Simulation summary

HSE06 predicts that a (010)-oriented SnAu3Mg2Sr3 surface [Amm2, no. 38] (20.2 Å film) has a computed band gap of 0.00 eV.
DD-RSH-CAM gives In2YRbI6 [R3, no. 146] a computed band gap of 3.82 eV.
HSE06 predicts that ScHfCu [I4mm] has a computed band gap of 0.00 eV.
HSE06+D3(BJ) gives a nanosheet of SnHf3Se6Te2 [Cm, no. 8] (1 layer) a computed band gap of 0.00 eV.
HSE06 gives a (010)-oriented SmSeO3Cl surface [Pnma, no. 62] (3.6 Å film) a computed band gap of 3.39 eV.
HSE06 predicts that Ru5V3 [Pbam, no. 55] has a computed band gap of 0.00 eV.
HISS predicts that a nanosheet of SiSe [Cmc21, no. 36] (3 layers) has a computed band gap of 1.39 eV.
HISS+SOC gives the (001) surface of Cs5HBr4 [I4/mmm] (17.6 Å film) a computed band gap of 3.90 eV.
HSE12s predicts that a (10-10)-oriented Ga2InRhSc4 surface [R-3m, no. 166] (4.1 Å film) has a computed band gap of 0.00 eV.
HSE06+D3(BJ) gives MoNbS2Se2 [Cm, no. 8] a computed band gap of 0.00 eV.
HSE12s+SOC gives In2SbSe [C2/m, no. 12] a computed band gap of 0.00 eV.
HISS predicts that a nanosheet of Bi2Se2Te [R3m, no. 160] (3 layers) has a computed band gap of 0.50 eV. Experiment gives bulk Bi2Se2Te (alloy, R-3m) a band gap of 0.25 eV (ARPES at 10-80 K).
HISS predicts that the (101) surface of CaWO4 [I41/a] (4.7 Å film) has a computed band gap of 7.41 eV.
PBEsol gives NiCuLaGe2 [P4/nmm, no. 129] a computed band gap of 0.00 eV.
mBEEF gives the (10-11) surface of La4ZnAl2 [R-3m] (4.5 Å film) a computed band gap of 0.00 eV.
PBEsol gives Sn3Ag12Sb [Fmm2, no. 42] a computed band gap of 0.00 eV.